{"compound": "monoclinic CdC2O4", "space_group": "No. 14", "method": "r2SCAN+rVV10", "volume [Å³/atom]": 11.4, "experiment": "volume = 11.66 Å³/atom (293 K, diffraction)"}
{"compound": "hexagonal MoBaO4", "space_group": "No. 174", "method": "r2SCAN", "volume [Å³/atom]": 20.4, "experiment": "MoBaO4 (I41/a): volume = 16.67 Å³/atom (298 K, diffraction)"}
{"compound": "orthorhombic Ta2MgO3N2", "space_group": "No. 63", "method": "r2SCAN", "volume [Å³/atom]": 12.5}
{"compound": "trigonal Cs3TlTe2O6", "space_group": "No. 143", "method": "r2SCAN", "volume [Å³/atom]": 25.5}
{"compound": "hexagonal MgRbF3", "space_group": "No. 194", "method": "r2SCAN+rVV10", "volume [Å³/atom]": 15.4}
{"compound": "orthorhombic GeSO4", "space_group": "No. 62", "method": "HSE06", "volume [Å³/atom]": 17.0}
{"compound": "tetragonal AgKSe", "space_group": "No. 129", "method": "r2SCAN+rVV10", "volume [Å³/atom]": 25.4, "experiment": "volume = 25.84 Å³/atom (diffraction)"}
{"compound": "CeNiBe", "space_group": "P-62m", "method": "PBE", "volume [Å³/atom]": 16.1}
{"compound": "Bi2InS4I", "space_group": "C2/m", "method": "r2SCAN+rVV10", "volume [Å³/atom]": 26.5}
{"compound": "orthorhombic ZnVTiB2", "space_group": "No. 38", "method": "r2SCAN", "volume [Å³/atom]": 10.5}
{"compound": "hexagonal CuLaSi", "space_group": "No. 194", "method": "r2SCAN+rVV10", "volume [Å³/atom]": 21.3, "experiment": "volume = 21.41 Å³/atom (diffraction)"}
{"compound": "hexagonal CrBa3N3", "space_group": "No. 176", "method": "PBE", "volume [Å³/atom]": 23.9}